Calculated properties

HSE06 with spin-orbit coupling run on BiInSe3 in R3m, rhombohedral finished: single-axis share of the spin texture at the conduction band minimum in HSE06 = 50 %, HSE06 spin-splitting energy ΔE at the CBM = 175 meV, energy gap Eg from the HSE06 hybrid functional with spin–orbit interaction = 0.49 eV, HSE06 VB-edge uniaxial spin fraction = 50 %, HSE06 spin-splitting energy ΔE at the VBM = 169 meV, CBM Rashba splitting coefficient calculated with HSE06 = 1.95 eV Å [observed: BiInSe3 (alloy, R-3m): band gap 0.85 eV (film, optical)]
r2SCAN+rVV10 run on HgAl2Se4 in Fd-3m finished: magnetization M = 0.00 μB per atom
r2SCAN+rVV10 run on Cs2SrCdBr6 in I4/m finished: ρ = 4.31 g cm⁻³, energy relative to competing phases = 23 meV per atom, cohesive energy Ec = 3.25 eV atom⁻¹
r2SCAN run on stannite Ag2ZnGeS4 finished: volume per atom = 21.4 A^3/atom